DFT results

Crystal; Symmetry; System; Functional; Remark; Result; experiment
BrHSZr; R3m, #160; -; r2SCAN+D3(BJ); -; directional harmonic mean hole mass ⟨1/m_h*⟩⁻¹ 1.013 m₀; -
AlAu2CaGa; P4/nmm, #129; neutral missing Au atom (4-fold site), 30 atoms per supercell; r2SCAN meta-GGA; -; density of states within about 0.4 eV of the Fermi energy 0.414 states/eV per atom; -
IrTi2; I4/mmm, #139; neutral Ir on the Ti site, supercell size: 27 atoms, chemical potential limit: Ir-rich; DFT (PBEsol); -; energy of formation -0.48 eV; -
C3SiTa3Ti; Cm, #8; neutral missing C atom (next to 3 Ta and 2 Ti), 24 atoms per supercell; HSE06 hybrid DFT; -; density of states within about 0.4 eV of the Fermi energy 0.284 states/eV per atom; -
GaInPSb; Cm, #8; (010) facet, 6.3 Å thick film; PBEsol+D3; -; E_vac − E_CBM 4.58 eV; -
Al3AuPt2Zr3; P-62m, #189; (10-10) facet, 11.8 Å thick film; r2SCAN meta-GGA; -; "average nearest-neighbour interatomic distance 2.646 Å; film thickness (nucleus to nucleus) 10.45 Å; min. internuclear distance 2.515 Å"; -
LiO6RuSr2; I4/m, #87; (100) facet, 8.2 Å thick film; r2SCAN meta-GGA; -; total magnetic moment per atom 0.10 μB per atom; -
Al2InTi3; P4/mmm, #123; (110) facet, 8.1 Å thick film; r2SCAN meta-GGA; -; surface energy γ 1.65 J/m^2; -
PdPtSi; Pnma, #62; Au-for-Pd substitution, sublattice concentration 1/8; HSE06 hybrid DFT; -; density of states within about 0.4 eV of the Fermi energy 0.109 states/eV per atom; -
CsSe3YZn; Cmcm, #63; -; DD-RSH-CAM; -; "theoretical largest gap near E_F 3.911 eV; theoretical energy gap between occupied and unoccupied states 3.911 eV"; band gap = 2.29 eV ((001) face, optical)
AgCu6; Immm, #71; (100) facet, 6.6 Å thick film; HSE06 hybrid DFT; -; theoretical VBM–CBM gap 0.00 eV; -
Co2Cu3Ni6Ru4; C2/m, #12; -; HSE06 hybrid DFT; doubtful; volume per atom 12.3 Å^3/atom; -
AlGaO5Si; Cmc21, #36; -; BEEF-vdW; doubtful: it includes the strain energy of another functional's geometry; ΔE_mix vs. Cmcm Al2SiO5 and Cmcm Ga2SiO5 3.184 meV atom⁻¹; -
AgBr3Rb; I4/m, #87; neutral missing Br atom (4-fold site), 30 atoms per supercell; r2SCAN meta-GGA; -; density of states within about 0.4 eV of the Fermi energy 0.290 states/eV per atom; -
Al5Co6Ge; Cmmm, #65; -; BEEF-vdW; -; total magnetic moment per atom 0.14 μB per atom; -
AgGeInSe4; I-4, #82; neutral missing In atom, 35-atom host supercell, chemical potentials taken from the elemental phases; HSE06 hybrid DFT; doubtful: it includes the strain energy of another functional's geometry; energy of formation 3.64 eV; -
B2NP; P-4m2; C substituting for N, 1 in 16; optB86b-vdW; -; "theoretical largest gap near E_F 1.188 eV; theoretical energy gap between occupied and unoccupied states 0.000 eV"; -
Ge2NiPd2V; P21/m, #11; -; DFT (PBEsol); -; theoretical VBM–CBM gap 0.00 eV; -
GaInO4Zn; R3m, #160; Ge-for-Zn substitution, sublattice concentration 1/4; M06-SX; -; "theoretical largest gap near E_F 1.901 eV; theoretical energy gap between occupied and unoccupied states 1.484 eV"; undoped GaInO4Zn (phase not stated): band gap = 3.4 eV
Al3IrRh2; P4/mmm, #123; neutral missing Ir atom, 24-atom host supercell, chemical potentials taken from the elemental phases; DFT (PBEsol); -; energy of formation 1.94 eV; -
GeSiSn2; I-42d, #122; (110) facet, 4.3 Å slab, dangling bonds saturated with H; PBEsol+D3(BJ); -; ionization energy 4.90 eV; -
BaGe3Sr; Cmcm, #63; (001) facet, 8.4 Å thick film; DFT (PBEsol); -; surface energy γ 0.59 J/m^2; -
Al2CV3; P4132, #213; -; DFT-LDA; -; density of states within about 0.4 eV of the Fermi energy 0.546 states/eV per atom; -
BeCu2S4Si; I-42m, #121; Te-for-S substitution, sublattice concentration 1/20; HSE06 hybrid DFT; -; "theoretical largest gap near E_F 2.489 eV; theoretical energy gap between occupied and unoccupied states 2.489 eV"; -
CsCl-type CdLu; -; (110) facet, 12.8 Å thick film; r2SCAN meta-GGA; -; surface energy γ 1.16 J/m^2; -
Al2SeSi; I-42d, #122; (110) facet, 6.0 Å thick film; DFT (PBEsol); doubtful; WF 4.91 eV; -
BaZnIn; C2/m; (010) surface, 7.5 Å film; DFT (PBEsol); -; surface energy γ 0.65 J/m^2; -
L12 NbRh3; -; Pd-for-Nb substitution, 25% Pd doping; SCAN+rVV10; -; density of states within about 0.4 eV of the Fermi energy 0.905 states/eV per atom; -
ScBr3; -; Se substituting for Br in a sheet, 16.7% Se; sX-LDA; -; "theoretical largest gap near E_F 1.982 eV; theoretical energy gap between occupied and unoccupied states 1.452 eV; M_tot per cell 1 μ_B; largest atomic spin magnetic moment 0.585 μ_B"; -
Cd2NbO7Ta; Cm, #8; -; DFT (PBEsol); -; volume per atom 15.2 Å^3/atom; -
NiRh2Zn3; P-3m1, #164; (10-10) facet, 7.2 Å thick film; HSE06 hybrid DFT; -; density of states within about 0.2 eV of the Fermi energy 0.519 states/eV per atom; -
PtS; Fm-3m; -; DFT (PBEsol); -; "density of states within about 0.4 eV of the Fermi energy 0.461 states/eV per atom; G_Hill 35.53 GPa; polycrystalline Young's modulus (Hill) 99.96 GPa; elastic stiffness constant C11 318.5 GPa; elastic stiffness constant C12 109.0 GPa; elastic stiffness constant C44 13.67 GPa"; -